{"formula": "K2SnF6", "sg": "Fm-3m", "xc": "r²SCAN", "density [g/cm³]": 3.45, "cohesive energy [eV/atom]": 4.08}
{"formula": "silver bromide AgBr", "sg": "P3m1", "xc": "HSE", "calculated least direct gap [eV]": 0.40, "density [g/cm³]": 5.14, "energy above competing phases [meV/atom]": 69, "observed": "AgBr (Fm-3m): density 6.47 g/cm³ (single crystal, 293 K); AgBr (phase not stated): smallest direct gap 4.44 eV (4.2 K, exciton peak plus binding energy, optical absorption)"}
{"formula": "calcium cobalt oxide Ca7Co3O10", "sg": "P1", "xc": "r2SCAN+U", "calculated least direct gap [eV]": 3.14}
{"formula": "strontium lanthanum ruthenium arsenide SrLaRu4As4", "sg": "P4/mmm", "xc": "r²SCAN", "shear modulus [GPa]": 43, "Young's modulus [GPa]": 111}
{"formula": "B1 Cl2 Na1 O3 Zn2", "sg": "R32", "xc": "r2SCAN+rVV10", "net moment [μB/atom]": 0.0}
{"formula": "KV2F6", "sg": "P4/mmm", "xc": "GGA-PBEsol", "density [g/cm³]": 3.37, "states at Fermi level [per eV per atom]": 0.48}
{"formula": "intermetallic EuRh2Be2", "sg": "I4/mmm", "xc": "r²SCAN", "calculated band gap [eV]": 0.0}
{"formula": "cesium lutetium fluoride CsLuF4", "sg": "P4/mbm", "xc": "r2SCAN+rVV10", "energy of formation [eV/atom]": -3.9}
{"formula": "Fe2MnSi", "sg": "Fm-3m", "xc": "r²SCAN", "volume [Å³/atom]": 11, "observed": "volume 10.92 Å³/atom (diffraction)"}
{"formula": "plutonium technetium oxide PuTc2O7", "sg": "Cmc21", "xc": "r²SCAN", "volume [Å³/atom]": 13}
{"formula": "NaTiNSe", "sg": "Pmmn", "xc": "r²SCAN", "energy of formation [eV/atom]": -1.5}
{"formula": "Ba2Mn2NiSb4", "sg": "P4mm", "xc": "r²SCAN", "energy of formation [eV/atom]": -0.7}
{"formula": "Sc6RuPtGa", "sg": "Immm", "xc": "r²SCAN", "volume [Å³/atom]": 21}
{"formula": "B3 C2 Gd2 Ni3", "sg": "P4/nmm", "xc": "r²SCAN", "bulk modulus [GPa]": 178}
{"formula": "Lu2CuMnO5", "sg": "Pmn21", "xc": "r²SCAN", "largest atomic moment [μB]": 3.13, "magnetisation [T]": 0.00, "lead of parallel spins over the best other order [meV per magnetic atom]": -56}
{"formula": "Na2NiFeO4", "sg": "I-4", "xc": "r2SCAN+U", "largest atomic moment [μB]": 3.67, "magnetisation [T]": 0.22, "lead of parallel spins over the best other order [meV per magnetic atom]": -249}